{"formula": "Ta1 W5", "sg": "Cmmm", "case": "-3.6% strain along [001], no Poisson relaxation", "xc": "DFT (PBEsol)", "density of states within about 0.2 eV of the Fermi level [states/eV per atom]": 0.368, "energy relative to the unstrained cell [meV/atom]": 34.66, "uniaxial stress, positive in tension [GPa]": -20.22}
{"formula": "Ti2ZnN", "sg": "P63/mmc", "xc": "HISS", "remark": "without LO-TO splitting", "highest zone-center phonon [cm-1]": 633}
{"formula": "C3 V4", "sg": "C2/m", "xc": "DFT (PBEsol)", "volume [Å³/atom]": 9.7}
{"formula": "Cu1 In2", "sg": "I4/mcm", "case": "in the AuIn2 lattice", "xc": "DFT (PBEsol)", "lowest optical phonon at the zone centre (negative if imaginary) [cm⁻¹]": 37.91}
{"formula": "Co2 Si2 V1", "sg": "I4/mmm", "xc": "DFT (r2SCAN)", "lowest optical phonon at the zone centre (negative if imaginary) [cm⁻¹]": 128.3}
{"formula": "ZrSi2-type HfSi2", "case": "P = 4 GPa", "xc": "DFT (r2SCAN)", "longest distance from Hf to its first shell of neighbours [Å]": 2.917, "change in volume [%]": -2.855}
{"formula": "bcc Ta", "case": "+1% uniaxial strain parallel to [001]", "xc": "DFT (PBEsol)", "resistivity from phonons at 300 K (in the basal plane) [μΩ cm]": 12.61, "resistivity from phonons at 300 K (along c) [μΩ cm]": 12.97, "electron-phonon coupling constant λ": 0.954, "electrons' mean free path at 300 K [nm]": 3.615, "measured": "unstrained Ta (Im-3m): resistivity = 13.5 μΩ cm (298 K), electron–phonon coupling constant = 0.78 (inversion of superconducting tunnelling spectra); unstrained Ta (bcc, Im-3m): resistivity = 12.4 μΩ cm (291 K)"}
{"formula": "Au1 Ba2 Cu1", "sg": "R3m", "xc": "PET-OMat-S (machine-learned potential)", "volume [Å³/atom]": 39.8}
{"formula": "Mg2AlGa3O8", "sg": "R-3m", "xc": "DFT (r2SCAN)", "static dielectric constant": 9.2}
{"formula": "V1 W1", "sg": "Cmmm", "case": "in the TaW lattice", "xc": "DFT (PBEsol)", "resistivity at 300 K [μΩ cm]": 15.5}
{"formula": "Se5 Te1 Zr3", "sg": "P31m", "case": "in the Ti3TeSe5 lattice", "xc": "rVV10", "remark": "without LO-TO splitting", "highest zone-center phonon [cm-1]": 260}
{"formula": "La2 Sn1 Y1", "sg": "P4/mmm", "xc": "HSE12+SOC", "volume [Å³/atom]": 31.0}
{"formula": "Cl4 Cs1 In2 Tl1", "sg": "P2/m", "xc": "DFT (PBEsol)", "lowest optical phonon at the zone centre (negative if imaginary) [cm⁻¹]": -62.25, "mean electronic relative permittivity": 4.235, "long-wavelength refractive index (mean over directions)": 2.058}
{"formula": "SrCa2Zn3", "sg": "P4/mmm", "xc": "DFT (PBEsol)", "elastic constant C33 [GPa]": 53.77, "elastic constant C44 [GPa]": 26.38, "Drude plasma energy (mean over directions) [eV]": 5.005, "Drude plasma energy (in the basal plane) [eV]": 5.274, "Drude plasma energy (along c) [eV]": 4.416, "resistivity times mean free path, ρλ (mean over directions) [10⁻¹⁶ Ω m²]": 12.95}
{"formula": "Al1 Ga1 N3 Sc1", "sg": "P63mc", "xc": "r2SCANh", "calculated smallest direct gap [eV]": 4.146}
{"formula": "Ta8MnMo", "sg": "P-1", "case": "at 5 GPa", "xc": "DFT (r2SCAN)", "remark": "without LO-TO splitting", "highest zone-center phonon [cm-1]": 255}
{"formula": "Mg3 Mn3 Se4 Te2", "sg": "P3m1", "xc": "DFT (PBEsol)", "remark": "not the ground state", "elastic constant C44 [GPa]": 10.35, "largest spin moment on one atom [μB]": 4.350, "Poisson's ratio (Hill average)": 0.374, "longitudinal speed of sound in a polycrystal [km/s]": 3.818, "transverse speed of sound in a polycrystal [km/s]": 1.710, "elastic Debye temperature [K]": 190.8}
{"formula": "As1 Au3 Se4", "sg": "P-43m", "xc": "DFT (PBEsol)", "density of states within about 0.2 eV of the Fermi level [states/eV per atom]": 0.571}
{"formula": "RbYS2", "sg": "R3m", "xc": "DFT (r2SCAN)", "remark": "without LO-TO splitting", "highest zone-center phonon [cm-1]": 274}
{"formula": "InGaN2", "sg": "R3m", "case": "at 8 GPa", "xc": "PBEsol on HSE06 bands+SOC", "electron mobility at 300 K (mean over directions) [cm²/(V s)]": 2463, "electron mobility at 300 K (in the basal plane) [cm²/(V s)]": 2331, "electron mobility at 300 K (along c) [cm²/(V s)]": 2729, "hole mobility at 300 K (mean over directions) [cm²/(V s)]": 92.85, "hole mobility at 300 K (in the basal plane) [cm²/(V s)]": 120.1, "hole mobility at 300 K (along c) [cm²/(V s)]": 38.35}
{"formula": "Al1 Ta1 V1", "sg": "Imma", "xc": "r2SCAN+D3(BJ)", "calculated band gap [eV]": 0.00}
{"formula": "Ag1 Cd1 Cu1 S1 Se3 Sn1", "sg": "P1", "xc": "r2SCAN+D3(BJ)", "remark": "doubtful: it includes the strain energy of another functional's geometry", "formation energy [eV/atom]": -0.44}
{"formula": "Al6 Cu1 Pt4 Rh1", "sg": "I4/mmm", "xc": "DFT (r2SCAN)", "density [g/cm³]": 10.81, "mean distance to the nearest neighbour [Å]": 2.548, "lattice constant a [Å]": 4.080, "lattice constant c [Å]": 20.46, "mean distance from the Cu site to its 8 nearest neighbours [Å]": 2.588}
{"formula": "Co2 Ni1 Pd1 Zr2", "sg": "C2/m", "xc": "hybrid DFT (HSE06)", "density of states within about 0.2 eV of the Fermi level [states/eV per atom]": 0.735}
{"formula": "Sc3Ni2Zn", "sg": "P4/mmm", "xc": "hybrid DFT (HSE06)", "remark": "without LO-TO splitting", "highest zone-center phonon [cm-1]": 266}
{"formula": "Ge1 Si3 Te4 Ti4", "sg": "I-42m", "xc": "DFT (PBEsol)", "density [g/cm³]": 6.400, "mean distance to the nearest neighbour [Å]": 2.660, "lattice constant a [Å]": 5.083, "lattice constant c [Å]": 17.25, "mean distance from Ge to its 8 nearest neighbours [Å]": 2.615, "mean distance from Si to its 8 nearest neighbours [Å]": 2.606}
{"formula": "Al1 Au1 Pd2", "sg": "P4/mmm", "xc": "DFT (LDA)", "elastic constant C13 [GPa]": 180.3, "elastic constant C33 [GPa]": 234.2, "elastic constant C44 [GPa]": 87.74, "Poisson's ratio (Hill average)": 0.370, "longitudinal speed of sound in a polycrystal [km/s]": 4.649, "transverse speed of sound in a polycrystal [km/s]": 2.109}
{"formula": "Au2 Hg1 S1 Se3 Sn1", "sg": "Cm", "case": "in the Ag2HgSnSSe3 lattice", "xc": "DFT (PBEsol)", "mean distance from the Au site to its 4 nearest neighbours [Å]": 2.586}
{"formula": "CdHg3Se3Te", "sg": "Cm", "xc": "MS-B86bl", "calculated band gap [eV]": 0.00}
{"formula": "Al2 Co3 Mg1", "sg": "P4/mmm", "xc": "DFT (PBEsol)", "lowest optical phonon at the zone centre (negative if imaginary) [cm⁻¹]": 155.3, "resistivity from phonons at 300 K (in the basal plane) [μΩ cm]": 4.167, "resistivity from phonons at 300 K (along c) [μΩ cm]": 5.101, "electron-phonon coupling constant λ": 0.068, "electrons' mean free path at 300 K [nm]": 33.94}
{"formula": "Cd1 Hg2 S3 Te1 Zn1", "sg": "Amm2", "case": "applied [010]–[001] shear of +6.75%", "xc": "PET-MAD-S 1.6 (machine-learned potential)", "lowest optical phonon at the zone centre (negative if imaginary) [cm⁻¹]": 19.39}
{"formula": "In2PBi", "sg": "P3m1", "xc": "PET-MAD-S 1.6 (machine-learned potential)", "volume [Å³/atom]": 31.6}